BaErCuS3 (barium erbium copper sulfide) [Cmcm] was studied in HSE06 hybrid DFT, where its crystallographic density Dx equals 5.63 g/cc and its decomposition energy (negative if stable) equals -66 meV/atom.
SrBiVO5 (strontium bismuth vanadium oxide) [P-1] was studied in r2SCAN+U, where its modulus of elasticity in shear equals 27 GPa and its Young's modulus equals 66 GPa.
defect chalcopyrite CdGa2Se4 was studied in r2SCAN meta-GGA, where its theoretical energy band gap equals 1.9 eV. In the lab, it shows a band gap of 2.43 eV.
Within the study of doping limits (r2SCAN, against HSE06's band edges), Pr3Si2S8Cl [C2/c] is found to have an n-type pinning energy below the CBM of 0.81 eV and a p-type dopability limit above the valence band edge of 0.95 eV.
Within B3LYP, Cu8TiSn3S12 (copper titanium tin sulfide) [P1] is found to have a theoretical energy band gap of 1.4 eV.
Within DFT (PBEsol), Pt5TlAs (platinum thallium arsenide) [P4/mmm] is found to have an incompressibility of 212 GPa.
Within GW (G0W0@r2SCAN), anhydrite (CaSO4) is found to have a theoretical energy band gap of 9.8 eV.
Within r2SCAN meta-GGA, NaLa2RuO6 [P21/c] is found to have a crystallographic density Dx of 6.20 g/cc, a decomposition energy (negative if stable) of -39 meV/atom and a cohesive energy per atom of 5.87 eV/atom.
the Y-Ni-Ga compound Y2NiGa [P2_1/m] was studied in r2SCAN meta-GGA, where its modulus of elasticity in shear equals 26 GPa and its Young's modulus equals 69 GPa.
GeAs4Se8 [F-43m] was studied in HSE06 hybrid DFT, where its theoretical minimum direct band gap equals 1.49 eV.
Within r2SCAN+U, GdBCO (Ba2GdCu3O7) is found to have a cell volume per atom of 13 Å³/atom.
Within r2SCAN+rVV10, hexagonal RbMgF3 [P6_3/mmc] is found to have a magnetization M of 0.0 μB/atom.
Within r2SCAN meta-GGA, the Cu-Au-In compound Cu3AuIn [Pnma] is found to have a magnetization M of 0.0 μB/atom.
Th2PI2 [P-3m1] was studied in r2SCAN+D4, where its formation energy equals -1.5 eV/atom.
Within r2SCAN meta-GGA, CuHg12Cd11O24 [C2/m] is found to have a modulus of elasticity in shear of 19 GPa and a Young's modulus of 50 GPa.
A (111) slab of Ni-Cu-Zn compound NiCu2Zn [P4/mmm] was studied in the study of adsorption in HSE06+D4 (starting from r2SCAN's structures), where its E_ads(O) from HSE06+D4 equals 0.83 eV, its E_ads(N) from HSE06+D4 equals 1.22 eV and its HSE06+D4 adsorption energy difference (N minus O) equals 0.40 eV.
Within r2SCAN+rVV10, Sc2NiGe (scandium nickel germanide) [P2_1/m] is found to have a formation energy of -0.6 eV/atom.
Ca2InN (calcium indium nitride) [Cmcm] was studied in DFT-LDA, where its formation energy equals -0.9 eV/atom.
Bi16Sc15NbO48 (bismuth scandium niobium oxide) [P1] was studied in r2SCAN meta-GGA, where its cell volume per atom equals 14 Å³/atom.
Within r2SCAN+rVV10, Ag8Hg16PdIn7Se32 [P1] is found to have a max. atomic moment of 0.75 Bohr magnetons, a μ_0M_s of 0.00 T, an absolute spin polarisation at the Fermi level of 0.00 % and an energy gain of the FM state over the most stable alternative spin configuration of -25 meV per magnetic atom.
Within r2SCAN meta-GGA, Ca3Ti2O7 (calcium titanium oxide) [Cmc2_1] is found to have an incompressibility of 156 GPa.
Within r2SCAN+rVV10, the (11-20) surface of PtICl [R-3m] is found to have an E_surf of 0.1 J/m².
Within r2SCAN meta-GGA, Al_i in rock-salt CrN is found to have an interstitial aluminum binding energy of -6.81 eV, a single-Al insertion potential of -2.27 V, a volume change on inserting one Al atom of 19.6 Å³ and a change in the cell's net magnetic moment due to a single aluminum interstitial of 0.07 Bohr magnetons.
Within DFT (PBEsol), a (001) slab of HfVGe (hafnium vanadium germanide) [I4/mmm] is found to have an E_surf of 2.1 J/m².
orthorhombic LaGaO3 [Pnma] was studied in HSE06 hybrid DFT, where its formation energy equals -2.8 eV/atom.
Ca2Ge3O8 [C2/m] was studied in r2SCAN meta-GGA, where its crystallographic density Dx equals 4.68 g/cc, its decomposition energy (negative if stable) equals 18 meV/atom and its cohesive energy per atom equals 5.33 eV/atom.
A (101) slab of ZrGe (zirconium germanide) [Cmcm] was studied in r2SCAN meta-GGA, where its E_surf equals 1.2 J/m².
Cr_Ge in chalcopyrite MgGeP2 was studied in the study of a defect (r2SCAN, against HSE06's band edges), where its energy of formation of the defect with the Fermi energy at the gap centre, in the growth limit that favours it equals 1.55 eV.
Y2O2(O2) [C2/m] was studied in r2SCAN+rVV10, where its cell volume per atom equals 13 Å³/atom. When Y2O2(O2) (P21/c) is measured, the volume is 17.16 Å³/atom (diffraction).
Ni_i in Nb3Al2C (niobium aluminum carbide) [P4_132] was studied in r2SCAN meta-GGA, where its interstitial nickel binding energy equals -2.43 eV, its volume change on inserting one Ni atom equals 13.2 Å³ and its change in the cell's net magnetic moment due to a single nickel interstitial equals 0.00 Bohr magnetons.
Within r2SCAN+rVV10, Al5Sb3Te3 [Cm] is found to have a formation energy of -0.4 eV/atom.
The (11-1) surface of Mg8Hg8Zn16OS31 [Cm] was studied in r2SCAN meta-GGA, where its E_surf equals 0.5 J/m².